DFT (PBEsol) predicts that HfTiGe$_2$Si$_2$ (space group F222, no. 22) (-0.8% biaxial strain in the (010) plane) has a calculated bandgap of 0.00 eV. HSE03 predicts that Ga$_2$GeSiO$_7$ (space group Cm, no. 8) has a calculated bandgap of 4.71 eV. HSE06 hybrid DFT predicts that SnSiC$_2$ (space group P3m1, no. 156) has a calculated bandgap of 1.92 eV. HSE06@PBE predicts that SrBaZr2O6 (space group P4/mmm) (+6.75% shear strain between [001] and [100]) has a calculated bandgap of 4.82 eV. mBJ predicts that Ge3Si3N8 (space group C2) (+2.4% uniaxial strain along [001]) has a calculated bandgap of 3.99 eV. DFT (PBE) predicts that Ba$_2$YCu$_3$O$_8$ (space group P4/mmm, no. 123) has a calculated bandgap of 0.00 eV. PBE0 predicts that Hg$_3$ZnS$_3$Se (space group Pm, no. 6) has a calculated bandgap of 1.60 eV. HSEsol gives InGa3AlAs5 (space group Imm2) a calculated bandgap of 0.92 eV. RPBE predicts that a sheet of MoO2 (+1% biaxial strain in its plane) has a calculated bandgap of 0.69 eV. GW (G₀W₀@PBE) predicts that W$_2$S$_3$Se (space group P3m1, no. 156) (remark: doubtful) has a calculated bandgap of 1.29 eV. HSE06@PBE predicts that NaLiAl$_2$O$_4$ (space group C2/m, no. 12) (remark: doubtful: the step to a band edge, which was taken from another method's bands, may not hold here) has a calculated bandgap of 7.45 eV. HSE06@PBE gives YLuSe2F2 (space group R-3m, No. 166) ((0001) plane strained biaxially by +1.6%, remaining dimensions unchanged) a calculated bandgap of 2.94 eV. DFT (PBEsol) gives Ga$_2$AlN$_3$ (space group Imm2, no. 44) a calculated bandgap of 2.44 eV. Measurements on Ga2AlN3 (alloy, P63mc) find a band gap of 4.09 eV (film, photoluminescence peak). GW (G₀W₀@PBE) gives Zr$_3$SSe$_5$ (space group P3m1, no. 156) a calculated bandgap of 0.86 eV. DFT-LDA predicts that LiAg$_3$Cl$_4$ (space group P$\bar{4}$3m, no. 215) has a calculated bandgap of 1.66 eV. WC gives TiNbCo$_6$ (space group P4/mmm, no. 123) (+1.5% biaxial strain in the (001) plane) a calculated bandgap of 0.00 eV.